Calculated properties

CoNiB2 (Pmc21) was studied in LDA, where its theoretical band gap equals 0.0 eV. Within PBE, a (110)-oriented film of sodium chloride (NaCl) (around 8 angstroms thick, outermost sodium swapped out for lithium) is found to have an electron affinity of 2.3 eV. potassium lithium arsenide (K₂LiAs) (Cmcm, orthorhombic) was studied in PBE, where its volume equals 31 Å³/atom. A (001)-oriented surface of GeSi₂ (C2/m, monoclinic) (H-capped slab of thickness 19.2 Å) was studied in PET-OMat-S (machine-learned potential), where its surface energy relative to the bulk and H2 molecules equals 0.128 J/m². Within r2SCAN, a (112̄0)-oriented surface of In₂NAs (R3m, rhombohedral) (5.8 Å slab) is found to have an electron affinity of 4.6 eV. ZrHfCN (I4̄m2, tetragonal) was studied in WC, where its theoretical band gap equals 0.0 eV. HgZnSeTe (P3m1) was studied in PBEsol, where its volume equals 28 Å³/atom. Within PBE, a Sb-for-Se substitution (site 2 of 3) in TaMoSe₃Te (P3m1, trigonal) (Sb doping level: 16.7%) is found to have a density of states within about 0.4 eV of the Fermi level of 0.375 states/eV per atom. Within PW91, a nanosheet of ordered Sn₀.₅Ge₀.₅CrTe₃ (remark: doubtful: so small a gap may close between the k-points) is found to have a theoretical band gap of 0.1 eV. gamma titanium aluminide was studied in EAM (force field), where its volume equals 17 Å³/atom. Within PBEsol, titanium iron nickel oxide (TiFe₂Ni₃O₈) (C2/m, monoclinic) (remark: doubtful) is found to have a net moment of 0.3 μB/atom. Measurements on Ni1.5FeTi0.5O4 (alloy, spinel, Fd-3m) find a saturation moment per atom of 0.207 μB (from measurements above 20 K). Within rev-vdW-DF2, a Si-for-As substitution in lautite (CuAsS) (on 1 of 8 sublattice sites) is found to have a density of states within about 0.4 eV of the Fermi level of 0.193 states/eV per atom. Within HSE06@PBE, a nanosheet of HfSSe (P3m1, trigonal) (1-layer-thick film) (remark: doubtful: the k-mesh, or the interpolation on it, may be too coarse) is found to have an ionization energy of 6.2 eV. Within PBEsol, a nanosheet of ordered W₀.₅Mo₀.₅SSe (Cm, monoclinic) (1-layer-thick film) is found to have a theoretical smallest direct gap of 1.727 eV. Experiment gives W0.5Mo0.5SSe (alloy, P63/mmc) an optical gap of 1.74 eV (nanostructure, UV-Vis absorbance). A (0001)-oriented surface of alpha-quartz silica (9.2 Å slab) was studied in PBE, where its mean distance to the nearest neighbour equals 1.596 Å, its distance between the film's outermost nuclei equals 8.402 Å and its shortest distance between two atoms equals 1.523 Å. A (110)-oriented surface of half-Heusler ScPdSb (4.4 Å slab) was studied in PBEsol, where its theoretical band gap equals 0.5 eV. As measured, bulk ScPdSb (F-43m) has a band gap of 0.23 eV. Within PBEsol, a neutral N monovacancy (site 2 of 2) in scandium gallium nitride (Sc₂GaN₃) (Immm, orthorhombic) (30-atom cell, μ_i = μ_i(pure element)) (remark: doubtful: it includes the strain energy of another functional's geometry) is found to have a defect formation energy of 3.1 eV. ordered Cd₀.₅Zn₀.₅O (R3m, rhombohedral) was studied in PBEsol, where its volume equals 14 Å³/atom. Within SCAN, a nanosheet of MoSTe is found to have a theoretical widest gap near the Fermi level of 1.297 eV and a theoretical gap between filled and empty levels of 1.297 eV. ordered In₀.₁₂₅Ga₀.₁₂₅Sc₀.₇₅N (Fmm2, orthorhombic) was studied in PET-MAD-S 1.6 (machine-learned potential), where its volume equals 13 Å³/atom. Within PBEsol, a (112̄0)-oriented surface of iridium palladium nickel silicide (IrPd₂NiSi₂) (P3m1, trigonal) (4.0 Å slab) is found to have a surface energy of 1.9 J/m2. CuGaS2 (P4/mmm) was studied in PBEsol, where its volume equals 15 Å³/atom. In experiments on CuGaS2 (I-42d), the volume is 18.75 Å³/atom (diffraction). Within PET-OMAD-S (machine-learned potential), the (10-10) surface of In5GaN6 (P31m) (10.4 Å film) is found to have a surface energy of 1.5 J/m2. Within PBE, a (110)-oriented surface of indium nitride (InN) (F4̄3m, cubic) (3.6 Å slab) is found to have a mean distance to the nearest neighbour of 2.073 Å, a distance between the film's outermost nuclei of 1.825 Å and a shortest distance between two atoms of 2.073 Å. A Ga-for-Si substitution (next to 1 Si) in barium silicide (Ba₅Si₃) (P4/ncc, tetragonal) (on 1 of 12 sublattice sites) was studied in r²SCAN+SOC, where its density of states within about 0.4 eV of the Fermi level equals 0.550 states/eV per atom. A (001)-oriented surface of manganese iron oxide (MnFeO₂) (I4₁/amd, tetragonal) (6.7 Å slab) was studied in PET-OMat-S (machine-learned potential), where its surface energy equals 0.7 J/m2. calcium lead iodide (CaPb₃I₈) (P3̄m1, trigonal) was studied in PBE+D3(BJ), where its mean electronic relative permittivity equals 5.554 and its long-wavelength refractive index (mean over directions) equals 2.357. Within PBE, the (11-20) surface of 2H-CuScO2 (P63/mmc) (4.8 Å film) is found to have an ionization energy of 3.9 eV. Within PBEsol, Pd4S (P-421c) is found to have a lattice constant a of 5.100 Å and a lattice constant c of 5.544 Å. Experiment gives it a = 5.115, c = 5.59 Å (tetragonal, Pd4Se type). Within PBE+D3(BJ), a nanosheet of tantalum disulfide (TaS₂) (R3̄m, rhombohedral) (2 ML) is found to have a density of states within about 0.2 eV of the Fermi level of 0.486 states/eV per atom. A Ga-for-Si substitution (next to 4 Ge) in ordered Ge₀.₄Si₀.₆ (C2/m, monoclinic) (on 1 of 18 sublattice sites) was studied in PBEsol, where its lattice constant a equals 6.771 Å, its lattice constant b equals 3.911 Å, its lattice constant c equals 16.08 Å, its mean distance from the doped site to its 4 nearest neighbours equals 2.420 Å and its change in volume per atom equals 0.384 %. A (001)-oriented film of calcium bromide (CaBr₂) (around 11 angstroms thick, outermost calcium swapped out for strontium) was studied in PBE, where its mean distance to the nearest neighbour equals 2.917 Å, its height between the outermost atoms equals 9.128 Å and its distance from a replaced site to the nearest atom of the rest of the film equals 2.932 Å.